Calculated properties

Crystal	Space group	expt.	Functional	Result
monoclinic Ba1 Br6 Cd1 Rb2	P21/c	-	r2SCAN+rVV10	NN Cd–Br separation 2.76 Å; NN Ba–Br separation 3.15 Å; NN Rb–Br separation 3.39 Å
orthorhombic Ca2 Pd1 Sr1	Cmcm	-	r2SCAN meta-GGA	NN Ca–Pd separation 3.02 Å; NN Sr–Pd separation 3.14 Å
tetragonal Ag1 As3 Pt4 Sr2	P-4m2	-	r2SCAN meta-GGA	unscreened plasma frequency 4.24 eV; vF,rms 5.86 ×10⁵ m/s; product of resistivity and mean free path 16.4 ×10⁻¹⁶ Ω m²; lowest plasma frequency ωp 3.64 eV; plasma frequency along the direction where it is highest 4.51 eV; figure of merit ρλ along the optimal transport axis 14.2 ×10⁻¹⁶ Ω m²
NASICON-type CsZr2(PO4)3	-	-	r2SCAN meta-GGA	C11 149 GPa; C12 69.2 GPa; C13 103 GPa; C33 222 GPa; C44 84.3 GPa; C14 -12.4 GPa
orthorhombic In4 Ir1 La1	Cmcm	-	r2SCAN meta-GGA	La 5d partial density of states at the Fermi level per eV per La atom 0.41; La 4f partial density of states at the Fermi level per eV per La atom 0.094; Ir 5d partial density of states at the Fermi level per eV per Ir atom 0.35; In 5s partial density of states at the Fermi level per eV per In atom 0.043; In 5p partial density of states at the Fermi level per eV per In atom 0.22
tetragonal Ni2 Ti1 Y1	P4/mmm	-	r2SCAN meta-GGA	G 44.9 GPa; Young's modulus E 120 GPa; ν 0.33; density 6.58 g/cm³; B 120 GPa; universal elastic anisotropy (AU) 0.59
Rb2KRuOF5	I4mm	-	r2SCAN meta-GGA	electron effective mass 26.00 m₀
SrLaCuS3	Pnma	-	r2SCAN meta-GGA	Sr-site Vzz -1.51 ×10²¹ V/m²; electric field gradient asymmetry η at the strontium nucleus 0.79; Sr NQCC (absolute value) 11.1 MHz; Sr NQR frequency ν_NQR (highest line) 1.75 MHz; La-site Vzz -4.30 ×10²¹ V/m²; electric field gradient asymmetry η at the lanthanum nucleus 0.13
monoclinic O8 Sn1 Ti1 Zr2	P2	-	r2SCAN meta-GGA	G 75.1 GPa; Young's modulus E 199 GPa; ν 0.32; density 5.60 g/cm³; B 184 GPa; universal elastic anisotropy (AU) 0.58
triclinic Cl10 Nb2 O1 Po4	P-1	-	r2SCAN+rVV10	Nb-site Vzz -6.14 ×10²¹ V/m²; electric field gradient asymmetry η at the niobium nucleus 0.20; Nb NQCC (absolute value) 47.5 MHz; Nb NQR frequency ν_NQR (highest line) 7.90 MHz; O-site Vzz 0.98 ×10²¹ V/m²; electric field gradient asymmetry η at the oxygen nucleus 0.29
orthorhombic Mg3 Pd3 Sn1	Cmmm	-	r2SCAN meta-GGA	(ρλ)_max (worst transport axis) 20.3 ×10⁻¹⁶ Ω m²
tetragonal Ni4 Rh2 Y1	I4/mmm	-	r2SCAN meta-GGA	heat of formation -0.24 eV per atom
Ba2PtSn6	P-3m1	-	r2SCAN meta-GGA	NN Pt–Sn separation 2.74 Å; NN Ba–Sn separation 3.61 Å
NiIrSn2	P-3m1	-	r2SCAN meta-GGA	C11 184 GPa; C12 120 GPa; C13 99.8 GPa; C33 260 GPa; C44 84.7 GPa; C14 2.3 GPa
tetragonal Cd1 Rb2 Se4 Sn1	I-42m	-	r2SCAN+rVV10	5p-projected electron count per Sn site in the occupied bands 2.1; 4p-projected electron count per Se site in the occupied bands 4.9; occupied Se 4p band center relative to the valence band maximum -1.42 eV
triclinic Br8 Cl1 Nb2	P-1	-	r2SCAN+rVV10	volume 32.8 Å3/atom
tetragonal Ir1 Ni4 Pd3	I4/mmm	-	r2SCAN meta-GGA	volume 12.9 Å3/atom
trigonal Cl6 Cr1 Mg1 Na1	P-31c	-	r2SCAN+U shifted to the HSE06 gap	ordinary refractive index at 589 nm 1.82; refractive index at 589 nm for light polarized along c 1.79
monoclinic Ni2 Se4 V1	C2/m	-	r2SCAN meta-GGA	mean Bader basin volume V_Bader of Ni 10.9 Å3; mean Bader basin volume V_Bader of V 10.2 Å3; mean Bader basin volume V_Bader of Se 23.4 Å3
orthorhombic As2 Mg2 Ni1 Ru1	Ibam	-	r2SCAN meta-GGA	L* 65; color coordinate a* 2; CIE 1976 b* coordinate -5; metric chroma C*ab 5
Rb2LuSi4O10F	P21/m	volume = 15.16 Å³/atom (298 K, diffraction)	r2SCAN meta-GGA	volume 15.2 Å3/atom
hexagonal Fe6 Mn1 P4	P-6m2	-	r2SCAN meta-GGA	volume magnetization μ0M 1.21 T; Fermi-level spin polarization -22 %
triclinic Cl2 O2 Zn1	P-1	-	r2SCAN+rVV10 shifted to the HSE06 gap	long-wavelength limit of the optical refractive index n∞ 1.67; electronic dielectric constant 2.80; RI at 589 nm 1.69; birefringence Δn at long wavelengths 0.105; double refraction for 589 nm light 0.109; Abbe value 50
A15 Ti3Hg	Pm-3n	-	r2SCAN meta-GGA	unscreened plasma frequency 2.27 eV; vF,rms 1.94 ×10⁵ m/s; product of resistivity and mean free path 19.7 ×10⁻¹⁶ Ω m²